- PbTe3 [P4/nmm], Al substituting for Pb, 1 in 8: GGA-PBEsol mean density of states in a window of roughly ±0.4 eV centred on EF 0.468 states/eV per atom
- In3N2P [Cmc21]: HSE mean density of states in a window of roughly ±0.4 eV centred on EF 0.041 states/eV per atom
- ZrNb3V8 [P3m1]: LDA mean density of states in a window of roughly ±0.4 eV centred on EF 1.192 states/eV per atom
- γ-GaSe [R3m], Na substituting for Ga (site 1 of 2), 1 in 14: r²SCAN+D3(BJ) length of lattice vector a 3.801 Å, lattice constant c 23.39 Å, average nearest-neighbor distance at the 4-coordinate dopant site 2.993 Å, relative change in volume per atom -0.600 %
- rhombohedral bismuth sulfide (Bi2S3) [R-3c]: vdW-DF3-opt2 (remark: doubtful: it includes the strain energy of another functional's geometry) heat of formation -0.4 eV atom⁻¹; vs lab value: Bi2S3 (bismuthinite, Pnma): formation enthalpy -143.1 kJ/mol
- VPdAu [I4mm], (110) surface, 3.9 Å film: GGA-PBEsol work function Φ 4.8 eV
- orthorhombic Au5Ag6Zn (001) surface [Immm], 6.0 Å thick film: r²SCAN work function Φ 4.6 eV
- triclinic In2Ga2B4AsP7 [P1]: r²SCAN (remark: doubtful: it includes the strain energy of another functional's geometry) heat of formation -0.2 eV atom⁻¹
- orthorhombic TiV2Mn (100) surface [Immm], 7.3 Å thick film: r²SCAN (remark: doubtful) magnetization M 0.6 Bohr magnetons per atom
- tetragonal Ni2InBi3 [P42/mcm]: HSE calculated band-gap energy 0.0 eV
- monoclinic Nb2Te3 (100) surface [C2/m], 18.6 Å thick film: HSE12 calculated band-gap energy 0.0 eV
- InAl4GaSe5S [Cm]: PET-OMAD-S+D3(BJ) (machine-learned potential) K0 37 GPa
- orthorhombic NpPt (010) surface [Cmcm], 20.6 Å thick film: GGA-PBEsol mean density of states in a window of roughly ±0.2 eV centred on EF 3.833 states/eV per atom, spin polarization P close to the Fermi level 84.54 %, maximum spin magnetic moment on a single atom 3.627 Bohr magnetons
- shcherbinaite (vanadium pentoxide), H_O (1-fold site), 10% H substitution: r²SCAN length of lattice vector a 3.600 Å, lattice parameter b 11.66 Å, relative change in volume per atom -4.249 %
- tetragonal Ba2Ag3GaAl4 [P-4m2], Cu_Ag (5-fold site), 16.7% Cu substitution: r²SCAN (remark: doubtful: the cells may differ in a second way, such as a distortion that only some of them made, so their differences needn't come from the stated change) mean density of states in a window of roughly ±0.4 eV centred on EF 0.522 states/eV per atom
- L21 VRu2Ga: r²SCAN atomic volume 13 Å³/atom
- orthorhombic Sc5In2AlN8 [C222], neutral Vac_Sc (site 4 of 4), 48-atom cell, chemical potentials of the pure elements: GGA-PBEsol energy of formation 9.1 eV
- tetragonal iron disilicide: optB86b-vdW mean density of states in a window of roughly ±0.4 eV centred on EF 0.414 states/eV per atom
- Ag3Al [P4/mmm]: GGA-PBEsol mean density of states in a window of roughly ±0.4 eV centred on EF 0.263 states/eV per atom
- monoclinic strontium zirconate (SrZrO3) [C2/c], (010) face, 10.0 Å thick film: HSE calculated minimum direct band gap 4.158 eV
- mullite-type Bi2Fe4O9: HSE (remark: not the ground state) calculated largest energy gap near the Fermi level 2.808 eV, calculated energy separation between the highest filled and lowest empty states 2.808 eV, maximum spin magnetic moment on a single atom 4.256 Bohr magnetons; vs lab value: band gap 2.1 eV (approximate value), ordered moment 3.52 μB (single crystal, for Fe, 15 K, single-crystal neutron diffraction)
- monoclinic BeZnSe2 [Cm], neutral Vac_Be (site 2 of 2), 32-atom cell, chemical potentials of the pure elements: SevenNet-l3i5+D3(BJ) (machine-learned potential) energy of formation 3.1 eV
- LiNbTe2 [P63/mmc], neutral Nb-on-Te antisite, 32-atom cell: r²SCAN calculated largest energy gap near the Fermi level 0.313 eV, calculated energy separation between the highest filled and lowest empty states 0.313 eV
- monoclinic KVS2O8 [C2/m], neutral Va_O (site 3 of 3), 36-atom supercell: HSE (remark: doubtful) calculated largest energy gap near the Fermi level 2.920 eV
- monoclinic lutetium tantalate (LuTaO4) [P21/c], neutral Vac_Lu, 48-atom cell, chemical potentials of the pure elements: PET-OMat-S (machine-learned potential) energy of formation 13.4 eV
- tetragonal gallium arsenide (GaAs) [P42/mnm], (100) face, 6.9 Å thick film: SCAN+rVV10 conduction band minimum below the vacuum level 4.3 eV; vs lab value: GaAs (F-43m): electron affinity 4 eV (single crystal, (100) face, photoemission yield spectroscopy)
- Pd5Se2 [C2/c], (001) surface, 10.9 Å film: optB88-vdW mean density of states in a window of roughly ±0.2 eV centred on EF 0.475 states/eV per atom
- orthorhombic TaNb2Ru5 (100) surface [Pbam], 13.5 Å thick film: BEEF-vdW work function Φ 4.4 eV
- monoclinic Ca4PBr5 [C2/m]: HSE shortest nearest-neighbor distance 2.828 Å
- tetragonal VNiGa (110) surface [I4mm], 3.8 Å thick film: GGA-PBEsol work function Φ 4.6 eV
- orthorhombic Zr4Rh4In3Ga [Imm2]: GGA-PBEsol atomic volume 18 Å³/atom
- trigonal Pt2AuTe3 [P-3m1]: optB88-vdW (remark: doubtful: it includes the strain energy of another functional's geometry) heat of formation -0.1 eV atom⁻¹